Computed values

1. trigonal Nb3VC2 (space group P3m1, trigonal), [0001], [11-20] shear strain component = +3.6%: r2SCAN (remark: without LO-TO splitting) ω_max(Γ) 639 cm^-1
2. hexagonal potassium nonachlorodimolybdate(III) (space group P6_3/mmc, hexagonal), (0001)-plane biaxial strain: +3.6%, cell clamped out of plane: PBE magnetic moment 0.29 μB/atom
3. orthorhombic InGaPBi (space group Pmm2, orthorhombic): revTPSS calculated VBM–CBM gap 0.00 eV
4. trigonal In2GaP2Sb (space group P3m1, trigonal), [0001], [11-20] shear strain component = +4.5%: PBEsol E_strain 4.202 meV/atom, shearing stress (τ) 1.122 GPa
5. tetragonal copper cadmium germanium selenide, (001)-plane biaxial strain: -3.6%, cell clamped out of plane: PBEsol+U E_strain 28.92 meV/atom, mean in-plane stress σ∥ (positive = tensile) -6.143 GPa
6. alpha-Ti (space group P63/mmc): LDA (remark: without LO-TO splitting) ω_max(Γ) 203 cm^-1
7. ScGaAl2Sb4 (space group P4/mmm): SevenNet-0 (machine-learned potential) GH 17.38 GPa, Young's modulus (Voigt–Reuss–Hill average) 47.14 GPa, single-crystal elastic constant C11 87.75 GPa, single-crystal elastic constant C12 70.46 GPa, single-crystal elastic constant C13 21.78 GPa, single-crystal elastic constant C33 94.52 GPa
8. hexagonal InSn (space group P6_3/mmc, hexagonal): AM05 atomic volume 28.7 Å3/atom
9. orthorhombic TaNbO5 (space group Pmn2_1, orthorhombic), +1% axial strain along [010] at fixed cross-section: WC calculated minimum direct band gap 2.718 eV
10. tetragonal MoWO6 (space group P4mm, tetragonal), under biaxial strain of -1.6% in the (001) plane: PBE (remark: without LO-TO splitting) ω_max(Γ) 1032 cm^-1
11. orthorhombic chromium tantalate (space group Cmmm, orthorhombic): PBE formation energy per atom -2.46 eV per atom
12. orthorhombic Cs2PbSnI6 (space group Pmc2_1, orthorhombic), under biaxial strain of -0.75% in the (001) plane: HSE06@PBE calculated VBM–CBM gap 2.69 eV [measured: Cs2PbSnI6 (alloy, Pnma): band gap 1.35 eV (film, optical absorption onset)]
13. hexagonal W2Mo3N5 (space group P-6m2, hexagonal), uniaxially strained by +1.6% along [0001]: r2SCAN+rVV10 calculated VBM–CBM gap 0.00 eV
14. rhombohedral LiCd5O3F5 (space group R3m, rhombohedral): vdW-DF2 calculated VBM–CBM gap 0.63 eV
15. monoclinic Ta2Nb4CN2 (space group C2, monoclinic): r2SCAN calculated VBM–CBM gap 0.00 eV
16. Mo2Ni3Ag3 (space group Pm), +3% shear strain between [010] and [100]: PBEsol average distance from each atom to its closest neighbor 2.518 Å, shortest Ag nearest-neighbour distance 2.588 Å, distance from Ag to its farthest first-shell neighbor 2.931 Å